compound & symmetry & case & functional & remark & result & measured \\
\hline
rhombohedral ScCuO₂ & - & Rh on the Sc site (Rh_Sc), 1 in 7 & hybrid DFT (HSE06) & - & theoretical largest E_g near the Fermi energy 3.330 eV; theoretical HOMO-LUMO gap 3.330 eV & undoped ScCuO2 (3-layer polytype, R-3m): optical gap = 3.88 eV (powder, UV-vis absorption spectra) \\
2H-YCuO₂ & - & Ca on the Y site (Ca_Y), 1 in 8 & r²SCAN+SOC & - & theoretical largest E_g near the Fermi energy 3.143 eV; theoretical HOMO-LUMO gap 0.000 eV & undoped YCuO2 (phase not stated): optical gap = 3.5 eV \\
Na2Li2IrO4 & C2/m & neutral O vacancy (3-fold site), 27-atom cell & HISS & doubtful & theoretical largest E_g near the Fermi energy 2.197 eV & - \\
Ruddlesden–Popper Sr₃Ti₂O₇ & I4/mmm & In on the Sr site (In_Sr) (12-fold site), 1 in 6 & DFT (r2SCAN) & doubtful: the moment doesn't fit the electron count, so bands are partly filled on this k-mesh & theoretical largest E_g near the Fermi energy 1.127 eV; theoretical HOMO-LUMO gap 0.000 eV & undoped Sr3Ti2O7 (I4/mmm): band gap = 3.44 eV (powder, 295 K, diffuse reflectance) \\
Pb₂ZrTiO₆ & R3m & Au on the Pb site (Au_Pb) (site 2 of 2), 1 in 8 & hybrid DFT (HSE06) & doubtful & theoretical largest E_g near the Fermi energy 1.807 eV & - \\
GaB₄P₄Sb & I-4 & neutral missing P atom (v_P), 30-atom cell & N12 & doubtful: the moment doesn't fit the electron count, so bands are partly filled on this k-mesh & theoretical largest E_g near the Fermi energy 0.625 eV; theoretical HOMO-LUMO gap 0.000 eV & - \\
KGdTe₂ & R-3m & neutral H interstitial (Hᵢ), 28-atom cell & hybrid DFT (HSE06) & doubtful: the run may have ended in a false, metastable or unconverged electronic or spin state & theoretical largest E_g near the Fermi energy 1.084 eV; theoretical HOMO-LUMO gap 1.084 eV; total spin magnetic moment of the cell 50 μ_B & - \\
BaMg₂Sb₂ & C2/c & As on the Sb site (As_Sb), 1 in 16 & hybrid DFT (HSE06) & - & theoretical largest E_g near the Fermi energy 1.782 eV; theoretical HOMO-LUMO gap 1.782 eV & - \\